optPBE-vdW gives Hf1 S5 Te1 Zr2 (space group No. 1) (+2% biaxial strain in the (001) plane, other dimensions held) (remark: doubtful) an electron effective mass of 0.74 m_e.
rigid-ion Morse (force field) gives titanite-type CaGe2O5 (space group C2/c) (at 8 GPa) a volume of 11.2 Å³/atom. Experimentally, CaGe2O5 (P1) at ambient pressure has a volume of 11.28 Å³/atom (diffraction).
AM05 predicts that C6 N6 Pt1 Rb2 (space group No. 162) (on the lattice of K2PtC6N6) has a calculated band gap of 5.90 eV.
DFT-PBEsol gives intermetallic Ir3Sn4 (space group No. 12) (-1.2% uniaxial strain along [100]) a longest distance from Sn to its first shell of neighbours of 3.010 Å and a mean transverse strain of 0.367 %.
optB88-vdW predicts that intermetallic Co3Ni8 (space group No. 12) has a calculated band gap of 0.00 eV.
SevenNet-0 (machine-learned potential) gives CsVCl6 (space group R-3m) (remark: without LO-TO splitting) a highest zone-center phonon of 324 cm-1.
PET-OMat-S (machine-learned potential) predicts that La2BiTe (lanthanum bismuth telluride) (space group No. 59) has an energy relative to the I41/amd order of 3.240 meV/atom.
r2SCAN+SOC predicts that intermetallic YSn3 (space group No. 63) (at 2 GPa) has a calculated band gap of 0.00 eV.
DFT (r2SCAN) gives intermetallic Ta11Cr (space group No. 65) a volume of 17.6 Å³/atom.
hybrid DFT (HSE06) predicts that SrBa4O5 (strontium barium oxide) (space group No. 12) has a calculated smallest direct gap of 3.513 eV.
DFT (r2SCAN) predicts that YTaO4 (yttrium tantalum oxide) (space group No. 115) (at 5 GPa) has a lattice constant a of 3.546 Å, a lattice constant c of 5.317 Å, a density of 8.290 g/cm³, a mean distance to the nearest neighbour of 2.096 Å, a shortest distance from O to its first shell of neighbours of 2.021 Å and a longest distance from O to its first shell of neighbours of 2.545 Å. As measured, YTaO4 (phase not stated) at ambient pressure has a density of 7.5 g/cm³ (Nb-activated phosphor).
MS-PBEl gives YPtPdIn (space group P63mc) a density of states within about 0.2 eV of the Fermi level of 0.565 states/eV per atom.